zinc-blende boron nitride, +1% equibiaxial strain in (001) / GLLB-SC / reciprocal of the direction-averaged inverse hole effective mass: 0.413 mₑ
zinc-blende aluminum phosphide (No. 216), +1% biaxial strain in (001), no Poisson relaxation / DFT-PBE / reciprocal of the direction-averaged inverse hole effective mass: 0.347 mₑ
Na2O (Fm-3m) / DFT-r2SCAN (remark: doubtful) / reciprocal of the direction-averaged inverse hole effective mass: 5.375 mₑ
magnesium orthosilicate (Mg2SiO4) (No. 227), uniaxially strained by +1.6% along [001] / DFT-PBEsol (remark: doubtful) / reciprocal of the direction-averaged inverse hole effective mass: 6.005 mₑ
2H-LiNbS2, at a pressure of 12 GPa / DFT-PBEsol / reciprocal of the direction-averaged inverse hole effective mass: 0.506 mₑ
cubic gallium phosphide / WC / reciprocal of the direction-averaged inverse hole effective mass: 0.205 mₑ [experimental value: hole mass = 0.5 m_e (zincblende, 300 K)]
Cs1 F4 H2 K1 (No. 97) / SCAN / reciprocal of the direction-averaged inverse hole effective mass: 2.865 mₑ
rorisite (CaFCl) (P4/nmm) / AM05 (remark: doubtful) / reciprocal of the direction-averaged inverse hole effective mass: 1.450 mₑ
B1 strontium sulfide, -0.75% equibiaxial strain in (001) / DFT-PBE / reciprocal of the direction-averaged inverse hole effective mass: 0.517 mₑ
C (Fd-3m), +2% biaxial strain in the (001) plane / GFN1-xTB (tight binding) / reciprocal of the direction-averaged inverse hole effective mass: 0.414 mₑ / E_strain: 16.08 meV atom⁻¹ / mean biaxial stress (tension positive): 22.50 GPa [experimental value: unstrained C (diamond, Fd-3m): hole mass = 0.75 m_e (298 K)]
Li3 Na1 O2 (No. 224) / DFT-PBE (remark: doubtful) / reciprocal of the direction-averaged inverse hole effective mass: 1.538 mₑ
β-cristobalite silica (No. 122), uniaxially strained by -2% along [001] / DFT-r2SCAN / reciprocal of the direction-averaged inverse hole effective mass: 3.144 mₑ
H3 I1 Na4 (No. 221) / DFT (LDA) / reciprocal of the direction-averaged inverse hole effective mass: 1.171 mₑ / GH: 13.73 GPa / Hill-averaged Young's modulus: 33.89 GPa / maximum phonon frequency at Γ (simulation cell): 522.8 1/cm / Voigt-Reuss-Hill Poisson ratio ν_VRH: 0.234 / longitudinal sound velocity vl (polycrystalline): 4.262 km s⁻¹
zinc-blende boron phosphide (No. 216), -1.5% equibiaxial strain in (111) / PBE+D3(BJ) / reciprocal of the direction-averaged inverse hole effective mass: 0.292 mₑ / E_strain: 7.559 meV atom⁻¹ / mean biaxial stress (tension positive): -7.120 GPa
cubic cadmium selenide (No. 216) / DFT-PBEsol / reciprocal of the direction-averaged inverse hole effective mass: 0.124 mₑ / GH: 15.35 GPa / Hill-averaged Young's modulus: 41.95 GPa / elastic modulus C11: 63.83 GPa / elastic modulus C12: 46.39 GPa [experimental value: CdSe (F-43m): Young's modulus = 53 GPa (film, on GaSb (211)B substrate, nanoindentation); CdSe (P63mc): hole mass = 0.6 m_e (density-of-states), shear modulus = 15.3 GPa]
Ga1 In2 N3 (No. 164), cell parameters taken from Sc2GaN3 / DFT (LDA) (remark: doubtful) / reciprocal of the direction-averaged inverse hole effective mass: 0.589 mₑ
half-Heusler ScNiSb / LDA (VWN) (remark: doubtful: the gap is so narrow that the bands may be inverted) / reciprocal of the direction-averaged inverse hole effective mass: 0.355 mₑ
zinc-blende CdTe (F-43m), at 4.5 GPa / DFT-PBE / reciprocal of the direction-averaged inverse hole effective mass: 0.167 mₑ [experimental value: CdTe (F-43m) at ambient pressure: hole mass = 0.72 mₑ (of the heavy hole)]
zinc-blende ZnS, +1.5% equibiaxial strain in (001) / DFT (LDA) / reciprocal of the direction-averaged inverse hole effective mass: 0.342 mₑ / E_strain: 2.136 meV atom⁻¹ [experimental value: unstrained ZnS (zincblende, F-43m): hole mass = 0.59 m_e (300 K)]
calcite-type scandium borate / DFT (LDA) / reciprocal of the direction-averaged inverse hole effective mass: 1.632 mₑ
Cs2 Ge1 H6 (No. 225) / DFT (LDA) / reciprocal of the direction-averaged inverse hole effective mass: 1.233 mₑ / GH: 10.56 GPa / Hill-averaged Young's modulus: 28.11 GPa / elastic modulus C11: 46.04 GPa / elastic modulus C12: 18.58 GPa
NbFeAs (F-43m) / DFT-PBEsol / reciprocal of the direction-averaged inverse hole effective mass: 0.897 mₑ / GH: 103.4 GPa / Hill-averaged Young's modulus: 266.2 GPa / elastic modulus C11: 356.4 GPa / elastic modulus C12: 135.2 GPa
cubic indium phosphide (No. 216), ε = +2.4% along [111], all other strain components zero / DFT-PBEsol / reciprocal of the direction-averaged inverse hole effective mass: 0.086 mₑ / E_strain: 5.525 meV atom⁻¹ / stress along the uniaxial loading direction (positive for tension): 2.863 GPa [experimental value: unstrained InP (F-43m): hole mass = 0.64 m_e (density-of-states)]
ceria (CeO2) (Fm-3m), at 5 GPa / DFT-r2SCAN / reciprocal of the direction-averaged inverse hole effective mass: 1.357 mₑ